NTi (P6$_{3}$/mmc), under uniaxial strain of +1% in the [11$\bar{2}$0] direction
functional: PBEsol
atomic volume: 10 Å3/atom
experimental value: unstrained NTi (Fm-3m): volume 9.51 Å³/atom (diffraction)

BeGa2O4 (P21/m)
functional: GFN1-xTB (tight binding)
atomic volume: 12 Å3/atom

PtRu$_{2}$ (P6$_{3}$/mmc)
functional: LDA (VWN)
calculated electronic band gap: 0.0 eV

Co$_{6}$MoW (P$\bar{6}$m2), under uniaxial strain of +1.5% in the [11$\bar{2}$0] direction
functional: PBE
atomic volume: 12 Å3/atom

SrZnAl2As (P3m1)
functional: MACE-MPA-0 (machine-learned potential)
minimum optical phonon frequency ω$_{min}$ at the Γ point (imaginary modes negative): 54.75 cm-1

FePt (R$\bar{3}$m)
functional: PBE
net magnetization: 1.6 μB per atom
experimental value: FePt (P4/mmm): net moment 1.7 μB/atom

CoInNb$_{2}$S$_{2}$ (Pm)
functional: SevenNet-0 (machine-learned potential)
atomic volume: 17 Å3/atom

Ni4AgZn5 (P4/mmm)
functional: PET-OMat-S (machine-learned potential)
atomic volume: 13 Å3/atom